Simulation summary

β-tin difluoride by r2SCAN (remark: doubtful: it includes the strain energy of another functional's geometry) => heat of formation -2.4 eV/atom [experiment: SnF2 (C2/c): formation enthalpy -648.5 kJ/mol, or -2.24 eV/atom (298.15 K)]
Mo1 N2 Zr1 (space group P-3m1) by MACE-MPA-0 (machine-learned potential) (remark: without LO-TO splitting) => highest-frequency Γ mode without LO–TO splitting 478 cm-1
Cs1 Na1 Nb2 O6 (space group P4/mmm) by PBEsol => bulk modulus 186 GPa
α-rhombohedral elemental boron, under uniaxial strain of +3% in the [1-100] direction, other dimensions fixed by PBEsol => lowest Γ-point phonon frequency excluding acoustic modes (imaginary reported as negative) 483.4 cm-1, mean electronic dielectric constant ε_∞ 9.507, mean long-wavelength refractive index 3.083 [experiment: unstrained B (beta-rhombohedral, R-3m): electronic permittivity 8.4 (polycrystal, short-wavelength side of the 21 um absorption band); unstrained B (phase not stated): refractive index 3.08]
C1 N4 Ti4 V1 (space group R3m), (0001) in-plane biaxial strain of +1.5%, no out-of-plane cell relaxation by SevenNet-l3i5 (machine-learned potential) => ΔE vs. the undeformed cell 8.083 meV/atom, ⟨σ_∥⟩ (tension positive) 8.782 GPa
O6 Si2 Ti1 (space group C222), uniaxial [010] strain of -1.6% by r2SCAN => volume 16 Å³ per atom
Pd5PbSn (space group R3m) by PBEsol (remark: doubtful: it includes the strain energy of another functional's geometry) => heat of formation -0.2 eV/atom
As2 Mg1 Sn1 (space group R3m) by SevenNet-0 (machine-learned potential) (remark: without LO-TO splitting) => highest-frequency Γ mode without LO–TO splitting 273 cm-1
Al1 Ga1 In1 P3 (space group P3m1), ε_biax = -2% in the (0001) plane by GW (G₀W₀@PBE) => calculated energy gap 1.7 eV
PdAu2In2Sb (space group P-4m2) by LDA => density of states within about 0.2 eV of the Fermi energy 0.363 states/eV per atom
Al1 Cu1 Rh1 (space group P3m1) by MACE-MPA-0 (machine-learned potential) (remark: without LO-TO splitting) => highest-frequency Γ mode without LO–TO splitting 318 cm-1
cubic barium metastannate (space group Pm-3m), uniaxial [111] strain of -0.5% by PBE => calculated direct gap E_g,dir 1.380 eV [experiment: unstrained BaSnO3 (Pm-3m): smallest direct gap 3.5 eV (single crystal, onset of direct absorption, approximate, ellipsometry)]
Si4GeSn3 (space group Cm), -1.2% biaxial strain in the (001) plane by r2SCAN => volume 25 Å³ per atom
C1 Ge1 Li4 O6 (space group C2) by r2SCAN => hole effective mass (harmonic mean over directions) 2.301 m0
diarsenic tritelluride (space group C2/m), uniaxial [100] strain of +0.8% by HSE06@PBE => calculated direct gap E_g,dir 0.822 eV [experiment: unstrained As2Te3 (alpha, monoclinic, C2/m): band gap 0.46 eV]
Cu2GaAlO4 (space group P-3m1) by GW (G₀W₀@PBEsol) => calculated direct gap E_g,dir 3.545 eV
simple cubic elemental silicon, ε_biax = -2% in the (111) plane by GFN1-xTB (tight binding) => calculated energy gap 0.0 eV [experiment: unstrained Si (diamond structure, Fd-3m): band gap 1.12 eV]
KSr2AsCl2 (space group P-6m2) by PBE+D3(BJ) => lowest Γ-point phonon frequency excluding acoustic modes (imaginary reported as negative) 50.10 cm-1
Al2 As3 Ga4 P3 (space group P3m1), uniaxial [11-20] strain of -1% by LDA => average electron effective mass 0.11 m0
Ag1 Al10 Cu1 Nb2 Ta2 (space group I4/mmm) by PBEsol (remark: doubtful: the average over energy may be far from the value at the Fermi level itself, and can even change the other way) => density of states within about 0.4 eV of the Fermi energy 0.556 states/eV per atom
InAl2N3 (space group Immm) by PBEsol (remark: without LO-TO splitting) => highest-frequency Γ mode without LO–TO splitting 666 cm-1
NbW2PdSi5 (space group Cm), on the lattice of NbW2GeSi5 by PBE => density of states within about 0.2 eV of the Fermi energy 0.471 states/eV per atom
4H-germanium by Tersoff (force field) => volume 23 Å³ per atom [experiment: Ge (Fd-3m): volume 22.63 Å³/atom (diffraction)]
Nb1 O10 Ta2 V1 (space group Pm), ε_biax = -1.6% in the (001) plane by r2SCAN => a 3.859 Å, lattice parameter b 3.720 Å, lattice constant c 12.88 Å, volumetric mass density 5.980 g/cc, avg. NN distance r_NN 1.839 Å, shortest V nearest-neighbour distance 1.606 Å